Computed values

- Ti$_{3}$CN$_{2}$ [P2$_{1}$/m], biaxially strained by -2% in the (001) plane: PET-OMat-S (machine-learned potential) mean atomic volume 9.5 Å³/atom
- Ni$_{6}$SbSe$_{2}$ [I4mm]: PET-OMat-S (machine-learned potential) mean atomic volume 14.2 Å³/atom
- zinc tin nitride [P-6m2]: DFT (PBEsol) mean atomic volume 12.8 Å³/atom
- HfCo$_{6}$Ge$_{4}$Si$_{2}$ [P-6m2], biaxially strained by +2% in the (11-20) plane: MACE-MPA-0 (machine-learned potential) mean atomic volume 13.2 Å³/atom
- potassium cobalt oxide (KCoO$_{2}$) [Cmme]: DFT-LDA mean atomic volume 13.1 Å³/atom; vs lab value: KCoO2 (P4/nmm): volume = 14.36 Å³/atom (diffraction)
- tetragonal barium gadolinium tantalum oxide: PBE+U mean atomic volume 15.7 Å³/atom
- Hf$_{2}$N$_{2}$S [Immm]: DFT (PBEsol) mean atomic volume 16.2 Å³/atom
- nickel orthotitanate [Fd-3m], P = 10 GPa: DFT (PBEsol) mean atomic volume 9.6 Å³/atom